Simulation summary

GGA-PBEsol predicts that LuAl3 [P63/mmc] has a DOS within ~0.2 eV of E_F of 0.417 states/eV per atom. GGA-PBEsol gives the (100) surface of Ti2Ni2GeSi [Pmn21] (3.7 Å film) a DOS within ~0.2 eV of E_F of 0.915 states/eV per atom. DFT-LDA predicts that Co [Fm-3m] has a DOS within ~0.2 eV of E_F of 1.099 states/eV per atom, a ⟨v_F⟩ of 3.918 10⁵ m/s, a near-E_F spin polarization of -73.50 % and a largest local spin magnetic moment μ_spin of 1.629 μB. Measurements on Co (cubic close-packed (fcc), nanocrystalline, Fm-3m) find an ordered moment of 1.8 μB (film, 21.6 nm, for Co, 300 K, SQUID magnetometry). GGA-PBEsol gives the (11-20) surface of δ-tungsten mononitride [P-6m2] (8.6 Å film) a DOS within ~0.2 eV of E_F of 0.539 states/eV per atom. revPBE+SOC predicts that the (110) surface of Pt (platinum) (12.6 Å film) has a DOS within ~0.2 eV of E_F of 1.720 states/eV per atom. GGA-PBE gives a (0001)-oriented film of AuAg3 (about 7 Å thick, with Cu for the outermost Ag) (remark: doubtful) a DOS within ~0.2 eV of E_F of 0.436 states/eV per atom. DFT-LDA gives the (010) surface of GeCSi6 [Cm] (7.3 Å film) a DOS within ~0.2 eV of E_F of 0.218 states/eV per atom. GGA-PBEsol gives the (100) surface of TiNiGe2 [Pmn2_1] (3.9 Å film) a DOS within ~0.2 eV of E_F of 0.637 states/eV per atom. revPBE+D3(BJ) predicts that the (111) surface of NaPb3 [Pm-3m] (16.8 Å film) (remark: doubtful) has a DOS within ~0.2 eV of E_F of 0.527 states/eV per atom. DFT-LDA predicts that the (11-20) surface of beta-molybdenum diboride [R-3m] (4.5 Å film) has a DOS within ~0.2 eV of E_F of 0.338 states/eV per atom. GGA-PBE predicts that a (100) film of NbMnGe4 (about 8 Å thick ({001} on the underlying tetragonal axes), with Si for the outermost Ge) has a DOS within ~0.2 eV of E_F of 0.647 states/eV per atom, a near-E_F spin polarization of 6.23 % and a largest local spin magnetic moment μ_spin of 1.754 μB. GGA-PBE gives the (101) surface of Zr2Ni [I4/mcm] (8.0 Å film) a DOS within ~0.2 eV of E_F of 1.192 states/eV per atom. DFT-LDA gives the (110) surface of TiCrN2 [P4/mmm] (8.4 Å film) a DOS within ~0.2 eV of E_F of 0.630 states/eV per atom, a near-E_F spin polarization of 36.89 % and a largest local spin magnetic moment μ_spin of 2.498 μB. DFT-LDA predicts that the (100) surface of Ta2NbAl9 [C2/m] (6.8 Å film) has a DOS within ~0.2 eV of E_F of 0.484 states/eV per atom. GGA-PBEsol predicts that the (010) surface of HfZrNbN3 [Imm2] (4.5 Å film) has a DOS within ~0.2 eV of E_F of 0.457 states/eV per atom. DFT-LDA gives a two-dimensional crystal of 1T-titanium diselenide [P-3m1] (2 layers) a DOS within ~0.2 eV of E_F of 0.304 states/eV per atom.